First-principles data

Ge₅Si₃ (P3m1, No. 156) (uniaxially strained by +3.6% along [11̄00]) was studied in DFT (PBEsol), where its total energy per atom referenced to zero strain equals 11.64 meV atom⁻¹ and its uniaxial stress (tension positive) equals 4.758 GPa.

Ru₃Co₂Ni₃ (P4̄m2, No. 115) (at the lattice parameters of Fe₃Co₂Ni₃) was studied in DFT (PBE), where its DOS near E_F (about ±0.2 eV) equals 1.364 states/eV per atom, its spin polarization P close to the Fermi level equals -22.93 % and its largest local magnetic moment (spin contribution) equals 0.970 μ_B.

In the lab, Ir (Fm-3m) shows a volume of 14.15 Å³/atom (diffraction). Within DFT (LDA), face-centered cubic iridium is found to have a cell volume per atom of 13.8 Å3/atom.

Within DFT (LDA), Ta₃NbO₁₀ (Pm, No. 6) (+2.4% (001) biaxial strain) is found to have a d_max from Ta to its first coordination shell of 2.024 Å and an ε_zz (z normal to the (001) plane) of -0.314 %.

Cu3O2Se (P-6m2) was studied in DFT (PBEsol), where its cell volume per atom equals 13.4 Å3/atom.

HgMg₂SeTe₂ (P3m1, No. 156) (-1.2% (0001) biaxial strain) was studied in DFT (PBEsol), where its theoretical bandgap equals 0.37 eV.

CaTiCl5 (C2/c) was studied in DFT (PBEsol) (remark: doubtful: the gap is so narrow that the bands may be crossed or inverted), where its theoretical bandgap equals 0.02 eV.

Within DFT (PBE), TaNbCN (R3m, No. 160) is found to have a lattice parameter a of 3.153 Å, a c of 15.51 Å, a crystallographic density D_x of 11.19 g/cc, an average nearest-neighbor distance of 2.195 Å, a d_min(Nb–first shell) of 2.183 Å and a d_max from Nb to its first coordination shell of 2.325 Å.

niobium monoarsenide (P6̄m2, No. 187) was studied in DFT (r2SCAN), where its C33 equals 352.8 GPa and its C44 equals 170.6 GPa.

Within DFT (r2SCAN), Sr₂HfGeO₆ (Fm3̄m, No. 225) is found to have a cell volume per atom of 12.3 Å3/atom.

LuTiSi (P4/nmm, No. 129) was studied in DFT (PBE) (remark: without LO-TO splitting), where its highest Γ-point phonon frequency equals 302 cm⁻¹.

Within r²SCAN+rVV10, KBiSn₂O₆ (Amm2, No. 38) (uniaxially strained by +2% along [010]) is found to have a m_e* of 0.32 m0.